Q: What does DFT-LDA give for trigonal Mg2SrAs2 (space group P-3m1, #164) (remark: doubtful: it includes the strain energy of another functional's geometry)?
A: The enthalpy of formation is -1.0 eV/atom.

Task: estimate the DFT (PBEsol) result for a neutral Y vacancy in tetragonal FeYB (space group P4/nmm, #129) (supercell size: 24 atoms).
Answer: average outward displacement of the defect's nearest neighbors 0.006 angstrom and largest host-atom relaxation distance 0.083 angstrom

Task: estimate the AM05 result for In5P4As (space group I-4) (remark: doubtful: it includes the strain energy of another functional's geometry).
Answer: enthalpy of formation -0.2 eV/atom

Q: What does DFT (PBEsol) give for TiNi4Cu3 (space group I4/mmm)?
A: The elastic constant C33 is 238.0 GPa, the elastic constant C44 is 109.4 GPa, the Voigt-Reuss-Hill Poisson ratio ν_VRH is 0.334, the longitudinal sound speed in the polycrystalline material is 5.791 km s⁻¹, the S-wave velocity of the polycrystalline material is 2.892 km s⁻¹ and the Debye temperature ΘD from the average sound velocity is 431.5 K.

Task: estimate the DFT-LDA result for Al5P4Sb (space group Imm2) (remark: doubtful: it includes the strain energy of another functional's geometry).
Answer: enthalpy of formation -0.5 eV/atom

Task: estimate the DFT (r2SCAN) result for a neutral W vacancy (site 1 of 2) in orthorhombic VTiW2O8 (space group Imm2, #44) (supercell size: 36 atoms).
Answer: density of states N(E) averaged over approximately EF ± 0.4 eV 0.246 states/eV per atom, spin polarization near the Fermi level 48.53 %, total magnetic moment per cell 6.899 μ_B and maximum atom-resolved spin moment 1.758 μ_B

Q: What does vdW-DF-cx give for Bi-site Al (site 1 of 2) in rhombohedral BiBaO3 (1/8 substitution) (remark: doubtful: it includes the strain energy of another functional's geometry)?
A: The ΔE_sub is -3.5 eV.

Task: estimate the MACE-MPA-0 (machine-learned potential) result for tetragonal Ba4PBiO (space group I4mm, #107).
Answer: Hill-averaged shear modulus GH 16.00 GPa, VRH Young's modulus 41.44 GPa, elastic constant C11 56.36 GPa, elastic constant C12 26.44 GPa, elastic constant C13 18.39 GPa and elastic constant C33 64.01 GPa

Q: What does HSE06+D3 give for a two-dimensional (2D) nanosheet of monoclinic ScSbSeTe2 (space group C2/m, #12) (1-layer-thick film)?
A: The ionization potential is 5.6 eV.

Task: estimate the DFT (r2SCAN) result for Se-site Bi in chalcopyrite GaCuSe2 (space group I-42d, #122) (1/16 substitution).
Answer: unit-cell edge length a 5.626 angstrom, c lattice constant 11.26 angstrom, doped-site bond distance d_avg, averaged over the 4 nearest neighbours 2.623 angstrom and change in cell volume per atom 2.073 %

Task: estimate the PET-OMat-S (machine-learned potential) result for Zr3NbPd2 (space group P4/mmm).
Answer: volume per atom 19 Å³ per atom

Q: What does DFT (r2SCAN) give for a (001)-oriented monoclinic Sn2Au2Sr3 surface (space group C2/m, #12) (22.7 Å thick)?
A: The calculated energy gap is 0.0 eV.

Q: What does DD-r2SCANH give for a neutral Mg vacancy in tetragonal ordered Mg0.5Hg0.5S (space group I-42d, #122) (supercell size: 40 atoms) (remark: doubtful: the run may have ended in a false, metastable or unconverged electronic or spin state)?
A: The calculated widest DOS gap near the Fermi level EF is 2.234 eV, the total magnetic moment per cell is 0.250 μ_B and the maximum atom-resolved spin moment is 0.055 μ_B.

Task: estimate the r2SCAN+SOC result for a (101)-oriented tetragonal Sc2Sb surface (space group P4/nmm, #129) (3.7 Å thick).
Answer: WF 2.3 eV

Q: What does MACE-MPA-0 (machine-learned potential) give for Bi2Ge2O7 (space group C2/m)?
A: The lowest optical-branch frequency at the BZ center (negative for an imaginary mode) is 56.75 1/cm.

Task: estimate the DFT (r2SCAN) result for monoclinic Hg4CdZn2STe6 (space group Cm, #8).
Answer: enthalpy of formation -0.3 eV/atom

Task: estimate the DFT (r2SCAN) result for Ca-site Y in tetragonal Pd3MgCa2Sb4 (space group P-4m2, #115) (1/8 substitution).
Answer: ΔE_sub -0.1 eV

Q: What does DFT (PBEsol) give for rhombohedral SnPbBiLaO6 (space group R3, #146)?
A: The average electron effective mass is 0.80 m₀.

Q: What does DFT (r2SCAN) give for orthorhombic GaZn3Cu (space group Cmcm, #63)?
A: The enthalpy of formation is 0.0 eV/atom.

Q: What does DFT (PBEsol) give for the (001) surface of TiNiAl2 (space group Cmcm) (6.2 Å film)?
A: The WF is 4.0 eV.

Q: What does HSE12s give for a (11-20)-oriented rhombohedral GaNiMgSr surface (space group R3m, #160) (4.2 Å thick)?
A: The WF is 3.2 eV.

Task: estimate the DFT-LDA result for N-site C (3-fold site) in hexagonal W2N3 (space group P6_3/mmc, #194) (1/24 substitution) (remark: doubtful: it includes the strain energy of another functional's geometry).
Answer: ΔE_sub 2.8 eV

Q: What does DFT (r2SCAN) give for hexagonal Mo3Ni2O8 (space group P6_3mc, #186) (remark: doubtful: a label or description may not fit the structure that was computed)?
A: The density of states N(E) averaged over approximately EF ± 0.4 eV is 0.262 states/eV per atom, the spin polarization near the Fermi level is -63.56 % and the maximum atom-resolved spin moment is 1.647 μ_B.
Measurements on Mo3Ni2O8 (P63mc) find an ordered moment of 1.1 μB (hexagonal, polar honeycomb M2Mo3O8 type, single crystal, for Ni, 2 K, single-crystal neutron diffraction).

Q: What does PET-MAD-S 1.6 (machine-learned potential) give for Nb-site Bi in palmierite-type Nb2Ba3O8 (space group R-3m, #166) (1/4 substitution)?
A: The ΔE_sub is 8.1 eV.